{"compound": "trigonal F6IrNaRb", "space_group": "P312", "method": "hybrid DFT (HSE06)", "calculated band gap [eV]": 2.15}
{"compound": "monoclinic AgAlO8Se2", "space_group": "C2/m", "system": "at 2 GPa", "method": "DFT (PBEsol)", "volume [Å³/atom]": 12.4}
{"compound": "monoclinic Mg3Te7Zn4", "space_group": "Cm", "system": "on the lattice of Cd3Zn4Te7", "method": "DFT (r2SCAN)", "elastic Debye temperature [K]": 212.3}
{"compound": "monoclinic C5H5BO4", "space_group": "P21/c", "system": "-2.4% biaxial strain in the (001) plane", "method": "vdW-DF", "hole mass (harmonic mean over directions) [m_e]": 2.350}
{"compound": "orthorhombic Si2TiW", "space_group": "Pmn21", "method": "TPSS", "calculated band gap [eV]": 0.00}
{"compound": "kotulskite (PdTe)", "space_group": "P63/mmc", "method": "hybrid DFT (HSE06)", "calculated band gap [eV]": 0.00, "experimental value": "band gap = 0 eV (a metal, no gap)"}
{"compound": "monoclinic ordered Hg0.5Zn0.5Se", "space_group": "Cm", "system": "+1.5% uniaxial strain along [11-20]", "method": "DFT (r2SCAN)", "volume [Å³/atom]": 26.1}
{"compound": "monoclinic Cl4H2Sn2", "space_group": "P21/c", "method": "r2SCAN+rVV10", "volume [Å³/atom]": 24.6}
{"compound": "monoclinic O6SrTa2", "space_group": "C2/m", "system": "+1.5% biaxial strain in the (100) plane", "method": "SevenNet-l3i5 (machine-learned potential)", "volume [Å³/atom]": 15.4, "experimental value": "unstrained O6SrTa2 (Pnma): volume = 13.12 Å³/atom (diffraction)"}
{"compound": "tetragonal GeInMg2Sr", "space_group": "I4mm", "method": "PET-OMat-S (machine-learned potential)", "lowest optical phonon at the zone centre (negative if imaginary) [cm⁻¹]": 77.85}
{"compound": "rhombohedral O6SiSnZn2", "space_group": "R3", "method": "DFT (LDA)", "remark": "doubtful: it includes the strain energy of another functional's geometry", "energy of formation [eV/atom]": -2.13}
{"compound": "orthorhombic CuHf2PdTi2", "space_group": "Cmmm", "system": "-2.4% biaxial strain in the (001) plane", "method": "DFT (r2SCAN)", "volume [Å³/atom]": 17.0}
{"compound": "CsS3Cl", "space_group": "R3m", "method": "HSE06@PBE", "calculated band gap [eV]": 2.98}
{"compound": "tetragonal Fe2S2Tl", "space_group": "I4/mmm", "method": "DFT (PBEsol)", "volume [Å³/atom]": 16.7}
{"compound": "tetragonal InLu2NSc", "space_group": "P4/mmm", "method": "DFT (r2SCAN)", "volume [Å³/atom]": 19.5}
{"compound": "tetragonal AlCoIrNb", "space_group": "P42/mmc", "method": "PET-OMat-S (machine-learned potential)", "shear modulus (Hill average) [GPa]": 63.42, "Young's modulus (Hill average) [GPa]": 171.3, "elastic constant C11 [GPa]": 313.1, "elastic constant C12 [GPa]": 126.0, "elastic constant C13 [GPa]": 156.1, "elastic constant C33 [GPa]": 228.2}
{"compound": "cubic ordered Sn0.5Ge2.5N4", "space_group": "F-43m", "system": "on the lattice of SnSi5N8", "method": "DFT (PBEsol)", "elastic constant C44 [GPa]": 228.5, "Poisson's ratio (Hill average)": 0.330, "longitudinal speed of sound in a polycrystal [km/s]": 8.950, "transverse speed of sound in a polycrystal [km/s]": 4.510, "elastic Debye temperature [K]": 721.8}
{"compound": "cubic BaBiO3", "space_group": "Pm-3m", "system": "at 4 GPa", "method": "DFT (LDA)", "volume [Å³/atom]": 15.6, "experimental value": "BaBiO3 (C2/m) at ambient pressure: volume = 16.51 Å³/atom (diffraction)"}
{"compound": "tetragonal Ag9NiTa2", "space_group": "I4/mmm", "system": "I4/mmm order with 67% unlike pairs", "method": "DFT (PBEsol)", "net moment [μB/atom]": 0.16}
{"compound": "cubic AlFe3", "space_group": "Fm-3m", "system": "-2% biaxial strain in the (111) plane", "method": "WC", "density of states within about 0.2 eV of the Fermi level [states/eV per atom]": 0.834, "mean Fermi velocity [10⁵ m/s]": 2.512, "spin polarisation near the Fermi level [%]": -37.60, "largest spin moment on one atom [μB]": 2.281, "experimental value": "unstrained AlFe3 (Fm-3m): ordered moment = 2.14 μB (for Fe, Fe I site)"}
{"compound": "trigonal Ge2PbS3", "space_group": "P-3m1", "method": "hybrid DFT (HSE06)", "calculated smallest direct gap [eV]": 0.276}
{"compound": "orthorhombic Ag2Co5Cu", "space_group": "Cmmm", "method": "EAM (force field)", "volume [Å³/atom]": 13.0}
{"compound": "tetragonal As3Be4Cs", "space_group": "P4/mmm", "method": "DFT (LDA)", "shear modulus (Hill average) [GPa]": 39.50, "Young's modulus (Hill average) [GPa]": 95.34, "elastic constant C11 [GPa]": 141.6, "elastic constant C12 [GPa]": 9.40, "elastic constant C13 [GPa]": 27.51}
{"compound": "cubic Br6CsKU", "space_group": "F-43m", "system": "+0.5% biaxial strain in the (111) plane", "method": "DFT (PBEsol)", "largest spin moment on one atom [μB]": 2.083, "energy relative to the unstrained cell [meV/atom]": 0.090, "mean in-plane stress, positive in tension [GPa]": 0.112}